Computed values

Q: What does revPBE give for MnFe2Al (space group R-3m)?
A: The net magnetization is 0.00 Bohr magnetons per atom.
In the lab, MnFe2Al (L2_1, Fm-3m) shows a saturation moment per atom of 0.395 μB.

Task: estimate the PBE+U result for the cobalt zinc oxide CoZnO2 (space group No. 156) (P3m1-ordered, unlike-pair fraction 17%).
Answer: net magnetization 0.75 Bohr magnetons per atom

Q: What does r2SCAN meta-GGA give for intermetallic Fe6Co6PtNi (space group No. 99)?
A: The net magnetization is 2.15 Bohr magnetons per atom.

Q: What does DFT (PBEsol) give for the titanium chromium germanide TiCr2Ge6 (space group No. 21) ((001)-plane biaxial strain: -1.5%)?
A: The net magnetization is 0.22 Bohr magnetons per atom.

Q: What does r2SCAN meta-GGA give for the sodium yttrium nickel fluoride NaYNi2F8 (space group No. 97)?
A: The net magnetization is 0.33 Bohr magnetons per atom.

Task: estimate the DFT (PBEsol) result for the strontium hafnium manganese oxide Sr3HfMn2O9 (space group No. 123) (remark: not the ground state).
Answer: net magnetization 0.40 Bohr magnetons per atom

Task: estimate the DFT (PBE) result for the cobalt indium germanide Co15In4Ge (space group No. 123).
Answer: net magnetization 0.96 Bohr magnetons per atom

Q: What does PBE+U give for GeNi4O7 (space group No. 173)?
A: The net magnetization is 0.00 Bohr magnetons per atom.

Task: estimate the RPBE result for corundum V2O3 (space group R-3c).
Answer: net magnetization 0.45 Bohr magnetons per atom

Q: What does r2SCAN meta-GGA give for the vanadium iridium oxide VIrO4 (space group No. 109)?
A: The net magnetization is 0.31 Bohr magnetons per atom.

Task: estimate the DFT (PBEsol) result for η-diiron carbide ((100)-plane biaxial strain: +1.5%).
Answer: net magnetization 1.05 Bohr magnetons per atom
In experiments on unstrained Fe2C (χ, C2/c), the saturation moment per atom is 1.17 μB.

Q: What does DFT (PBEsol) give for YErV2O8 (space group I-4)?
A: The net magnetization is 0.25 Bohr magnetons per atom.

Task: estimate the DFT-LDA result for intermetallic Mn2FeCoNi12 (space group No. 47).
Answer: net magnetization 1.13 Bohr magnetons per atom

Task: estimate the DFT-LDA result for A15 vanadium-gallium (space group No. 223).
Answer: net magnetization 0.00 Bohr magnetons per atom

Q: What does r2SCAN meta-GGA give for LiFeMo2O8 (space group P-1)?
A: The net magnetization is 0.00 Bohr magnetons per atom.

Q: What does PBE+U give for the cobalt cadmium oxide CoCdO2 (space group No. 166) (lattice fixed to that of CoNiO2)?
A: The net magnetization is 0.75 Bohr magnetons per atom.

Task: estimate the DFT-LDA result for the bismuth cobalt nickel oxide Bi2CoNiO6 (space group No. 99).
Answer: net magnetization 0.00 Bohr magnetons per atom

Task: estimate the DFT (PBEsol) result for the chromium titanium hafnium nitride CrTiHfN3 (space group No. 156) ((0001)-plane biaxial strain: +1%).
Answer: net magnetization 0.33 Bohr magnetons per atom

Q: What does PBE+U give for Mn2Pb2SnO8 (space group C2)?
A: The net magnetization is 0.31 Bohr magnetons per atom.

Q: What does SCAN give for the strontium ruthenium niobium oxide Sr2RuNbO6 (space group No. 123) ((001)-plane biaxial strain: +3%)?
A: The net magnetization is 0.00 Bohr magnetons per atom.

Q: What does LDA (VWN) give for Mn2PI (space group No. 156)?
A: The net magnetization is 0.02 Bohr magnetons per atom.

Task: estimate the r2SCAN meta-GGA result for the manganese nickel zinc oxide Mn5Ni4Zn3O16 (space group No. 115).
Answer: net magnetization 0.89 Bohr magnetons per atom

Q: What does revTPSS give for intermetallic MnCoNi (space group No. 156)?
A: The net magnetization is 1.66 Bohr magnetons per atom.

Task: estimate the DFT (PBE) result for the vanadium tantalum selenide VTaSe4 (space group No. 187) ((0001)-plane biaxial strain: -1%).
Answer: net magnetization 0.16 Bohr magnetons per atom

Task: estimate the vdW-DF-cx result for FeTaP2I2 (space group No. 187) ((0001)-plane biaxial strain: -1.6%).
Answer: net magnetization 0.17 Bohr magnetons per atom

Task: estimate the DFT (PBE) result for D019 Fe3Sn (ferromagnetically ordered).
Answer: net magnetization 1.72 Bohr magnetons per atom
In experiments on Fe3Sn (P63/mmc), the saturation moment per atom is 1.7 μB (single crystal, 2 K, SQUID magnetometry).

Task: estimate the LAK result for intermetallic Mn3Fe3Sn2 (space group No. 187) ((0001)-plane biaxial strain: +1%).
Answer: net magnetization 2.13 Bohr magnetons per atom

Q: What does DFT-LDA give for B2 CoTi?
A: The net magnetization is 0.00 Bohr magnetons per atom.

Q: What does DFT (PBEsol) give for intermetallic NbCoCu (space group No. 74) (+1.6% biaxial strain in (001), no Poisson relaxation)?
A: The net magnetization is 0.14 Bohr magnetons per atom.

Q: What does PBEsol0 give for SrCu2B2O6 (space group No. 140) (remark: not the ground state)?
A: The net magnetization is 0.18 Bohr magnetons per atom.

Q: What does PBE+U give for BaMnP2O8 (space group No. 164)?
A: The net magnetization is 0.00 Bohr magnetons per atom.

Q: What does r2SCAN meta-GGA give for the barium iron aluminum oxide Ba2FeAl2O6 (space group No. 12)?
A: The net magnetization is 0.00 Bohr magnetons per atom.